According to WC, InGaAl2O6 (R3, rhombohedral) has a calculated smallest direct gap of 3.369 eV.
In the lab, unstrained BaZr0.5Sn0.5O3 (alloy, Pm-3m) shows a band gap of 4.2 eV (UV-vis diffuse reflectance at room temperature). At the HSE06@PBE level, Ba2ZrSnO6 (Fm-3m, cubic) (+1.5% uniaxial strain along [111]) shows a calculated band gap of 5.5 eV.
At the LDA level, SiGe5N8 (Pm, monoclinic) (-3% biaxial strain in the (010) plane) shows a calculated band gap of 2.9 eV.
According to PBE, GeSiC2 (P3m1, trigonal) has a lowest optical phonon at the zone centre (negative if imaginary) of 206.1 cm⁻¹.
According to HSE06@PBE, InGaS2 (P63mc, hexagonal) has a calculated smallest direct gap of 1.765 eV.
According to PBEsol, SrSc2TiO6 (Pmc21) has a lattice constant a of 7.909 Å, a lattice constant b of 5.253 Å, a lattice constant c of 5.576 Å, a density of 4.607 g/cm³ and a mean distance to the nearest neighbour of 2.035 Å.
At the PBEsol level, NaSnS2 (Imma) shows a density of 3.993 g/cm³, a mean distance to the nearest neighbour of 2.699 Å, a lattice constant a of 7.687 Å, a lattice constant b of 11.13 Å and a lattice constant c of 8.001 Å.
At the Tersoff (force field) level, zinc-blende SiGe (F-43m, cubic) (-0.75% biaxial strain in the (001) plane) shows an energy relative to the unstrained cell of 1.157 meV/atom and a mean in-plane stress, positive in tension of -1.170 GPa.
At the MACE-MPA-0 (machine-learned potential) level, LuPb2TaO6 (R3, rhombohedral) shows a lowest optical phonon at the zone centre (negative if imaginary) of 54.42 cm⁻¹.
At the LDA level, a nanosheet of GeSb2Se4 (+1.5% biaxial strain in its plane) (remark: doubtful) shows a work function of 5.8 eV.
Measurements on SrTiO3 (perovskite, Pm-3m) at ambient pressure find a band gap of 3.25 eV (indirect). At the LDA level, cubic SrTiO3 (Pm-3m, cubic) (at 2 GPa) shows a calculated band gap of 1.8 eV.
According to HSEsol, a nanosheet of WSSe (remark: doubtful) has an electron affinity of 3.3 eV.
According to PBEsol, CdPbS2 (P4/mmm, tetragonal) has a density of states within about 0.4 eV of the Fermi level of 0.303 states/eV per atom.
At the GFN1-xTB (tight binding) level, wurtzite BeTe (P63mc) (+0.75% uniaxial strain along [11-20]) shows a volume of 22 Å³ per atom.
At the MACE-MPA-0 (machine-learned potential) level, KLaSn2O6 (P4/mmm, tetragonal) shows a shear modulus (Hill average) of 82.00 GPa, a Young's modulus (Hill average) of 207.6 GPa, an elastic constant C11 of 268.7 GPa, an elastic constant C12 of 74.12 GPa, an elastic constant C13 of 90.99 GPa and an elastic constant C33 of 279.8 GPa.
At the CHGNet 0.3.0 (machine-learned potential) level, Ge2STe (P4/mmm) shows a lowest optical phonon at the zone centre (negative if imaginary) of -237.5 cm⁻¹.